Simulation summary

| compound | space group | measured | theory | bulk elastic modulus [GPa] |
|---|---|---|---|---|
| CSiV2 | P63/mmc, No. 194 | - | DFT-r2SCAN | 220 |
| ordered ZnTe0.2Se0.8 | R3m, No. 160 | - | r2SCAN+rVV10 | 64 |
| Ce8Gd2O19 | P-4m2 | - | r2SCAN+U | 170 |
| Cu7O19V6 | P-1, No. 2 | - | r2SCAN+U+rVV10 | 139 |
| beta-bismuth trioxide | - | bulk modulus = 38 GPa (powder, synchrotron X-ray diffraction in a diamond anvil cell) | r2SCAN+rVV10 | 42 |
| Ni2PRh | I-4, No. 82 | - | DFT-r2SCAN | 210 |
| SrGeN | P4/nmm | - | DFT-r2SCAN | 70 |
| NaCaAsO4 | Cmcm | - | DFT-r2SCAN | 81 |
| NaBr (sodium bromide) | P63/mmc, No. 194 | NaBr (rocksalt, Fm-3m): bulk modulus = 19.9 GPa (293 K) | DFT-r2SCAN | 17 |
| MnRu3 | P63/mmc | - | DFT-r2SCAN | 235 |
| CuPtY | Cmcm, No. 63 | - | DFT-r2SCAN | 122 |
| OsGe2 (osmium digermanide) | C2/m, No. 12 | - | DFT-r2SCAN | 181 |
| monoclinic Mo9O26 | P2/c, No. 13 | - | r2SCAN+U | 99 |
| Fe2Ge4Ho3 | C2/m, No. 12 | - | DFT-r2SCAN | 94 |
| Li3NiO3 | Pnnm, No. 58 | - | r2SCAN+U | 84 |
| pyrochlore O7Tb2Zr2 | - | - | DFT-r2SCAN | 181 |
| alpha-AlCe3 | - | - | DFT-r2SCAN | 37 |
| MgO10V4 | Amm2, No. 38 | - | r2SCAN+U | 80 |
| CaLaGe2 | Amm2 | - | DFT-r2SCAN | 60 |
| Cl7CsSc2 | P21/m, No. 11 | - | r2SCAN+rVV10 | 17 |
| CoPt3 | Pm-3m, No. 221 | - | DFT-r2SCAN | 243 |
| Th3AsN3 | R-3 | - | DFT-r2SCAN | 105 |
| HfMn | Pm-3m, No. 221 | - | DFT-r2SCAN | 67 |
| Y3Ni3Ga8 | Immm | - | DFT-PBEsol | 102 |